Compound	Space group	Case	Method	V/N [Å3/atom]	lab value
LiBaAs	#187	-	PBEsol	26.2	-
ordered PbTe$_{0.25}$Se$_{0.75}$	#221	-	r2SCAN	31.0	-
Pt (platinum)	#225	at 1.5 GPa	PBEsol	15.0	Pt (Fm-3m) at ambient pressure: volume 15.09 Å³/atom (diffraction)
ordered TiNb$_{0.5}$Ta$_{0.5}$N$_{2}$	#65	-	PBEsol	9.9	-